DFT results

PBE+D3(BJ) run on PrBiTe2Cl2 [P4mm], -0.5% uniaxial strain along [110] finished: lattice constant a = 4.452 Å, lattice constant c = 8.242 Å, density = 6.872 g/cm³, mean distance to the nearest neighbour = 2.922 Å, shortest distance from Bi to its first shell of neighbours = 2.952 Å, longest distance from Bi to its first shell of neighbours = 3.290 Å
PBEsol run on Ge2N8Si3Sn [Pm, no. 6] finished: lattice constant a = 7.853 Å, lattice constant b = 3.044 Å, lattice constant c = 8.007 Å, density = 4.577 g/cm³, mean distance to the nearest neighbour = 1.776 Å, β of the conventional cell = 119.3 °
PBE+D3(BJ) run on CdI2-type I2Mg [P-3m1, no. 164], +2.4% (0001) biaxial strain, out-of-plane dimension fixed finished: lowest optical phonon at the zone centre (negative if imaginary) = 64.07 cm⁻¹
vdW-DF-C09 run on Cl6Cs2InLi [Fm-3m, no. 225] finished: volume = 27 Å³/atom; vs experimental value: Cl6Cs2InLi (R-3m): volume 28.02 Å³/atom (diffraction)
HSE06 run on AlAs6Ga7P2 [R3, no. 146] finished: computed band gap = 0.3 eV
RPBE run on ε-FeSi [P213, no. 198] finished: computed smallest direct gap = 0.175 eV; vs experimental value: smallest direct gap 0.08 eV (single crystal, 4.2 K, infrared reflectivity and THz spectroscopy)
PBEsol run on GaInSe2 [Pmn21, no. 31] (remark: doubtful) finished: mean electronic relative permittivity = 13.85, long-wavelength refractive index (mean over directions) = 3.722
PBE run on Al2BaHfO6 [I-42m, no. 121] finished: hole mass (harmonic mean over directions) = 0.975 m_e
PBE run on Co2MoSi6 [P-3m1, no. 164], at 5 GPa finished: volume = 14 Å³/atom
r2SCAN run on S3SeZn4 [Pm, no. 6] finished: static permittivity = 9
HSE03 run on Ge2SSe [Amm2] finished: computed smallest direct gap = 1.118 eV; vs experimental value: Ge2SSe (alloy, Pnma): smallest direct gap 1.38 eV (polarised absorption and photoreflectance)
optB88-vdW run on FK [Fm-3m, no. 225] finished: mean electron mass = 0.55 m_e
PBE+D3(BJ) run on Ga4Te3S [P3m1], -1% biaxial strain in the (0001) plane finished: lowest optical phonon at the zone centre (negative if imaginary) = 19.89 cm⁻¹
optB88-vdW run on RbKAu2 [Fm-3m], at 3 GPa (remark: without LO-TO splitting) finished: top optical phonon = 126 cm-1
GW (G₀W₀@PBEsol) run on wurtzite CuCl [P63mc] finished: computed smallest direct gap = 1.469 eV; vs experimental value: CuCl (F-43m): band gap 3.4 eV
SevenNet-0 (machine-learned potential) run on RhRu9 [P-6m2, no. 187], -3% (0001) biaxial strain finished: energy relative to the unstrained cell = 12.08 meV/atom, mean in-plane stress, positive in tension = -4.249 GPa
PBE run on InGaO3 [R32] finished: mean electron mass = 0.16 m_e
PBEsol run on hcp Ru [P63/mmc], -3.6% biaxial strain in the (11-20) plane, other dimensions held (remark: without LO-TO splitting) finished: top optical phonon = 340 cm-1
r2SCAN run on InGa2AlO6 [R3], -1.5% uniaxial strain along [0001] finished: mean electron mass = 0.28 m_e
PBEsol run on CoSiV [Pnma, no. 62], +3% (001) biaxial strain, out-of-plane dimension fixed (remark: doubtful: the average over energy may be far from the value at the Fermi level itself, and can even change the other way) finished: density of states within about 0.4 eV of the Fermi level = 0.827 states/eV per atom
PBEsol run on Cu4Na2S3 [C2/m, no. 12] finished: volume = 16 Å³/atom; vs experimental value: volume 16.50 Å³/atom (diffraction)
r2SCAN run on BrCl2CsSn [P4/mmm, no. 123], +1% (001) biaxial strain finished: volume = 37 Å³/atom
AM05 run on AlN2W [P3m1, no. 156], +1.2% (0001) biaxial strain finished: density of states within about 0.2 eV of the Fermi level = 0.679 states/eV per atom, mean Fermi velocity = 2.433 10⁵ m/s, energy relative to the unstrained cell = 4.219 meV/atom, mean in-plane stress, positive in tension = 5.245 GPa
PBE+U run on Li4Cr2O5 [Fddd] finished: volume = 10 Å³/atom
MACE-MPA-0 (machine-learned potential) run on ErP2 [P6/mmm, no. 191] (remark: without LO-TO splitting) finished: top optical phonon = 205 cm-1
PBE run on KP3Sn3 [Pnma, no. 62] finished: energy of formation = -0.2 eV/atom
PBE+D3(BJ) run on CuSnO2 [Imma] finished: net moment = 0.2 μB/atom
PBE run on As4LiNaSn4 [P2/m, no. 10], +0.8% (001) biaxial strain finished: volume = 26 Å³/atom
r2SCAN run on RuSn2 [I4/mcm, no. 140], at 15 GPa finished: change in volume = -8.603 %
PBEsol run on Sc2AlGaN4 [P3m1], -3.6% uniaxial strain along [1-100], other dimensions held finished: hole mass (harmonic mean over directions) = 4.934 m_e, energy relative to the unstrained cell = 14.09 meV/atom, uniaxial stress, positive in tension = -9.944 GPa
LDA run on AsLiMn [P4/nmm, no. 129], -0.5% (001) biaxial strain finished: density of states within about 0.4 eV of the Fermi level = 0.356 states/eV per atom, largest spin moment on one atom = 3.181 μB; vs experimental value: unstrained AsLiMn (tetragonal, antiferromagnetic, P4/nmm): ordered moment 3.72 μB (for Mn, 1.6 K, neutron powder diffraction)
PBEsol run on N3RuTiW [Pm, no. 6] finished: density of states within about 0.4 eV of the Fermi level = 0.443 states/eV per atom